Simulation summary

HSE predicts that K₂TeO₂F₄ (I4/m) (with the lattice vectors of Rb₂TeO₂F₄) has a calculated smallest direct gap of 5.371 eV.

MGGAC predicts that Li₂Ba₂BiSb (Imma) has a calculated smallest direct gap of 0.823 eV.

DD-r2SCANH predicts that Ba₂BO₃Br (P321) has a calculated smallest direct gap of 5.712 eV.

HSE gives SiGe₂ (C222₁) a calculated smallest direct gap of 1.310 eV.

rev-vdW-DF2 gives BiS₂ (C2/m) (ε = +1.6% along [001], all other strain components zero) a calculated smallest direct gap of 1.202 eV.

HSE gives Ag₂HfSO₆ (Fm3̄m) (at 2.5 GPa) a calculated smallest direct gap of 4.425 eV and a hole mass (harmonic mean over directions) of 2.413 m_e.

DD-r2SCANH predicts that K₂TaNbO₆ (Cm) (-1% axial strain in the [001] direction) has a calculated smallest direct gap of 4.470 eV.

DD-PBE0 gives K2Ge2H4ICl (Pm) a calculated smallest direct gap of 4.234 eV.

Experiment gives MgZnO2 (alloy, P63mc) a band gap of 4.5 eV (film). GW (G0W0@PBE) gives MgZnO₂ (I4̄2d) a calculated smallest direct gap of 3.808 eV.

HSE gives Cs₄Na₄Tl₄BiSb₃ (R3m) a calculated smallest direct gap of 1.135 eV.

In experiments on unstrained Al2SiO5 (kyanite, P-1), the band gap is 9.4 eV (300 K, normal-incidence specular reflectance). HSEsol gives kyanite (Al2SiO5) (P-1) (-3.6% biaxial strain in the (100) plane, other dimensions held) a calculated smallest direct gap of 8.469 eV.

HSE gives SnGe₁₁ (C222) (under biaxial strain of -1% in the (010) plane) a calculated smallest direct gap of 0.496 eV.

r²SCAN gives Ga₅B₂P₄Sb₃ (R3m) (remark: doubtful: the gap is so narrow that the bands may be crossed or inverted) a calculated smallest direct gap of 0.023 eV.

HISS gives CaAlCl5 (C2/c) a calculated smallest direct gap of 6.195 eV.

DSH gives Cs3AsO2S2 (Imm2) a calculated smallest direct gap of 5.622 eV.

GW (G0W0@HSE06) gives La2TaNbO8 (C2) (+1.6% biaxial strain in the (100) plane) a calculated smallest direct gap of 6.229 eV.

HSE predicts that SnGeO₃ (Cmcm) has a calculated smallest direct gap of 1.119 eV.

rev-vdW-DF2 gives HgZn₃S₂Se₂ (Pmm2) a calculated smallest direct gap of 0.542 eV.

GW (G0W0@r2SCAN) gives PbZn3Se3Te (Imm2) a calculated smallest direct gap of 1.919 eV.

GGA-PBEsol predicts that LaAgSeSO₈ (P3m1) (under biaxial strain of -2.4% in the (0001) plane) has a calculated smallest direct gap of 2.585 eV.

DFT-LDA gives BaSrTl₄O₄ (P2/m) a calculated smallest direct gap of 1.486 eV.

TASK predicts that C₇H₆N₄S (P1̄) (at 1 GPa) has a calculated smallest direct gap of 2.362 eV.

PBEsol+U predicts that cubic spinel ZnGa₂O₄ (+1.6% axial strain in the [001] direction) has a calculated smallest direct gap of 2.724 eV.

As measured, YNbO4 (monoclinic fergusonite, C2/c) at ambient pressure has a band gap of 4.55 eV (powder, UV-vis diffuse reflectance). B3PW91 predicts that T-YNbO₄ (at 6 GPa) has a calculated smallest direct gap of 5.936 eV.

HSE predicts that Cs₂HfF₄Br₂ (C2/m) (under biaxial strain of +1% in the (001) plane) has a calculated smallest direct gap of 6.314 eV.

SCAN0 gives Cu₂C₂N₂TeSe (P3m1) a calculated smallest direct gap of 3.036 eV.

HSEsol predicts that C₈H₂Br₄O₄ (C2/m) has a calculated smallest direct gap of 4.306 eV.

DD-r2SCANH predicts that Cs₃VO₄ (Imm2) (with the lattice vectors of Cs₃TaO₄) has a calculated smallest direct gap of 6.307 eV.

HSE gives BeCd₅S₄Te₂ (P3m1) a calculated smallest direct gap of 0.658 eV and a hole mass (harmonic mean over directions) of 0.342 m_e.

GW (G0W0@r2SCAN) gives BeZn₆Se₇ (R3m) a calculated smallest direct gap of 2.777 eV.

vdW-DF-cx gives WO₂ (R3m) a calculated smallest direct gap of 1.548 eV.

TPSS gives LiTiIrSi (F4̄3m) a calculated smallest direct gap of 1.690 eV.